GFN1-xTB (tight binding) predicts that trigonal PbGe₇ (P3m1) has a volume of 26.2 A^3/atom.

PET-OMat-S (machine-learned potential) gives rhombohedral In₂Ga₃NAs₄ (R3m) a volume of 23.2 A^3/atom.

LAK predicts that trigonal BaFe₂O₆ (P3̄1m) (remark: not the ground state) has a volume of 13.8 A^3/atom.

GGA-PBEsol predicts that rhombohedral SnSi₃ (R3m) has a volume of 23.3 A^3/atom.

GGA-PBEsol gives trigonal RbCdYCl₆ (P312) a volume of 32.1 A^3/atom.

PET-OMat-S (machine-learned potential) predicts that orthorhombic Sc₂Ru₄BCSi₂ (Amm2) has a volume of 13.5 A^3/atom.

HISS gives Zr5GeTa2C2 (I4/mmm) a volume of 17.8 A^3/atom.

MACE-MPA-0 (machine-learned potential) predicts that orthorhombic Na₂TlCl₃ (Immm) has a volume of 27.9 A^3/atom.

optPBE-vdW predicts that W3MoS2Se6 (P3m1) (+0.75% biaxial strain in the (0001) plane) has a volume of 21.2 A^3/atom.

GFN1-xTB (tight binding) gives tetragonal InGaN₂ (I4̄2d) (biaxial ε∥ = -1%, (001) plane) a volume of 14.7 A^3/atom.

GGA-PBEsol predicts that Ca2SeH2 (P-3m1) has a volume of 18.0 A^3/atom.

HISS gives triclinic ZnGaAlSeS₂Te (P1) a volume of 24.1 A^3/atom.

GGA-PBEsol predicts that monoclinic Rb₂HfBr₄I₂ (C2/m) (-2.4% [010] uniaxial strain) has a volume of 36.0 A^3/atom.

r2SCAN+rVV10 predicts that Mg2C3 (C2/m) (+1.5% biaxial strain in the (100) plane) has a volume of 10.9 A^3/atom.

PBEsol+U gives trigonal MgBeZn₄S₆ (P3m1) a volume of 18.3 A^3/atom.

r²SCAN gives cubic BAs (at a pressure of 6 GPa) a volume of 13.2 A^3/atom. In the lab, BAs (F-43m) at ambient pressure shows a volume of 13.63 Å³/atom (diffraction).

mBEEF predicts that rhombohedral ZnAlAsS (R3m) (remark: doubtful: the cell isn't fully relaxed) has a volume of 21.6 A^3/atom.

OFR2 gives tetragonal Cu₂CdGeSe₄ a volume of 22.7 A^3/atom.

HSE predicts that Sc6AlN7 (Immm) (+1.6% biaxial strain in the (001) plane) has a volume of 11.2 A^3/atom.

GGA-PBEsol predicts that orthorhombic Al₄PAsSb₂ (Amm2) has a volume of 25.2 A^3/atom.

HSE predicts that tetragonal AgCuHgSnS₄ (I4̄) (biaxial ε∥ = +0.5%, (100) plane) has a volume of 23.2 A^3/atom.

HSE gives monoclinic Mg₅TaO₆ (C2/m) (remark: doubtful: a missing or small moment may come from starting with too little spin, or none) a volume of 9.9 A^3/atom.

r²SCAN gives CaIrO3-type MgGeO₃ (+0.75% [010] uniaxial strain) a volume of 9.1 A^3/atom. Experiment gives unstrained MgGeO3 (C2/c) a volume of 10.88 Å³/atom (293 K, diffraction).

mBEEF predicts that tetragonal CaPd₃B (P4mm) has a volume of 15.6 A^3/atom.

r²SCAN gives hexagonal RbCdCl₃ (P6₃/mmc) (biaxial ε∥ = -1.5%, (101̄0) plane) a volume of 28.5 A^3/atom. When unstrained RbCdCl3 (Pnma) is measured, the volume is 26.90 Å³/atom (diffraction).

PET-OMat-S (machine-learned potential) predicts that In3GaPSb3 (R3m) (at 1.5 GPa) has a volume of 31.3 A^3/atom.

HSEsol gives tetragonal Ti₃Pt₂Al (P4/mmm) a volume of 15.1 A^3/atom.

HSE gives TiN (biaxial ε∥ = -1%, (111) plane) a volume of 9.2 A^3/atom. In experiments on unstrained TiN (Fm-3m), the volume is 9.49 Å³/atom (diffraction).

r2SCAN+D4 predicts that tetragonal AgCuTl₂S₄ (I4̄) has a volume of 23.6 A^3/atom.

LDA gives monoclinic Zn₅Ag₃Al₄ (Cm) a volume of 14.7 A^3/atom.

PET-OMAD-S (machine-learned potential) predicts that LiInSnTe3Se (P1) has a volume of 31.6 A^3/atom.

LDA gives tetragonal MgCuZn₂ (I4/mmm) a volume of 13.6 A^3/atom.